Calculated properties

| formula | symmetry | lab value | method | remark | result |
|---|---|---|---|---|---|
| orthorhombic Li<sub>2</sub>GeO<sub>3</sub> (lithium metagermanate) | Cmc2<sub>1</sub> | optical gap = 6.0 eV | HSE06 hybrid DFT | - | calculated least direct gap 5.72 eV |
| orthorhombic BaGa<sub>2</sub>SSe<sub>3</sub> | Ama2 | - | HSE06 hybrid DFT | - | calculated least direct gap 3.06 eV |
| tetragonal F<sub>9</sub>K<sub>8</sub>Nb<sub>2</sub>O<sub>6</sub>Tl<sub>3</sub> | I4/mmm | - | HSE06 hybrid DFT | - | calculated least direct gap 3.92 eV |
| Nd2Si2O7 | P-1 | - | HSE06 hybrid DFT | 4f levels left out | calculated least direct gap 6.59 eV |
| KGaAs4 | Pnma | - | HSE06 hybrid DFT | - | calculated least direct gap 0.87 eV; calculated band gap with spin-orbit coupling 0.84 eV |
| rhombohedral Mg<sub>3</sub>N<sub>2</sub> (trimagnesium dinitride) | R-3 | Mg3N2 (anti-bixbyite, Ia-3): band gap = 2.8 eV | HSE06 hybrid DFT | - | calculated least direct gap 1.04 eV |
| M'-lutetium orthotantalate | - | - | HSE06 hybrid DFT | - | calculated least direct gap 6.12 eV |
| Ca2Sn | P4/n | Ca2Sn (PbCl2 type, Pnma): band gap = 0.9 eV; Ca2Sn (Pnma): band gap = 0.9 eV (298 K, from conductivity slope or optical absorption edge, not stated which) | HSE06 hybrid DFT | - | calculated least direct gap 0.93 eV; calculated band gap with spin-orbit coupling 0.70 eV |
| trigonal Al<sub>2</sub>Ca<sub>2</sub>Ge<sub>2</sub>Te | P3m1 | - | r2SCANh | - | calculated least direct gap 0.81 eV; calculated band gap with spin-orbit coupling 0.43 eV; density 3.93 g/cm³; energy above competing phases 60 meV/atom |
| rhombohedral Sc<sub>4</sub>Zr<sub>3</sub>O<sub>12</sub> (scandium zirconate) | R3 | - | HSE06 hybrid DFT | - | calculated least direct gap 5.85 eV; density 4.87 g/cm³; energy above competing phases 14 meV/atom |
| MgHgSi2P4 | I-4 | - | r2SCAN meta-GGA | - | calculated least direct gap 1.84 eV |
| tetragonal La<sub>2</sub>MoO<sub>6</sub> | I4<sub>1</sub>/acd | optical gap = 3.65 eV (at an unstated temperature, by reflection spectroscopy, on a powder) | HSE06 hybrid DFT | - | calculated least direct gap 4.14 eV |
| AgIn2PN4 | Pmn21 | - | r2SCAN meta-GGA | - | calculated least direct gap 1.32 eV |
| orthorhombic Al<sub>4</sub>C<sub>4</sub>Si | Pnnm | Al4C4Si (hexagonal wurtzite-type Al4C4Si, P63mc): smallest direct gap = 3.2 eV (phase modulated spectroscopic ellipsometry) | HSE06 hybrid DFT | - | calculated least direct gap 2.08 eV |
| monoclinic BaMn<sub>3</sub>O<sub>14</sub>P<sub>4</sub> | P2<sub>1</sub>/c | - | r2SCAN+U | - | calculated least direct gap 4.36 eV |
| tetragonal Ba<sub>3</sub>Cs<sub>2</sub>Mo<sub>3</sub>O<sub>20</sub>Re<sub>2</sub> | I-42d | - | HSE06 hybrid DFT | - | calculated least direct gap 4.71 eV |
| SrCa2N2 | P-3m1 | - | HSE06 hybrid DFT | - | calculated least direct gap 2.93 eV |
| orthorhombic O<sub>4</sub>TiV | Pma2 | - | HSE06 hybrid DFT | - | calculated least direct gap 2.65 eV; density 4.05 g/cm³; energy above competing phases 27 meV/atom |
| orthorhombic Ag<sub>3</sub>S<sub>4</sub>Sb | Pmn2<sub>1</sub> | - | HSE06 hybrid DFT | - | calculated least direct gap 1.33 eV; calculated band gap with spin-orbit coupling 1.32 eV; density 4.83 g/cm³; energy above competing phases -9 meV/atom |
| Ca9In2O12 | P-1 | - | HSE06 hybrid DFT | - | calculated least direct gap 4.80 eV |
| monoclinic OsSiTe | P2<sub>1</sub>/c | - | r2SCANh | - | calculated least direct gap 1.57 eV; calculated band gap with spin-orbit coupling 1.17 eV; density 10.36 g/cm³; energy above competing phases 192 meV/atom |
| monoclinic AgP<sub>2</sub>S<sub>6</sub>V | P2/c | - | HSE06 hybrid DFT | - | calculated least direct gap 1.59 eV |
| monoclinic Bi<sub>3</sub>SbSr<sub>8</sub>Te<sub>2</sub> | Pm | - | HSE06 hybrid DFT | - | calculated least direct gap 0.72 eV; calculated band gap with spin-orbit coupling 0.28 eV |
| tetragonal BaO<sub>4</sub>Ru | I4<sub>1</sub>/a | - | r2SCAN meta-GGA | - | calculated least direct gap 1.07 eV |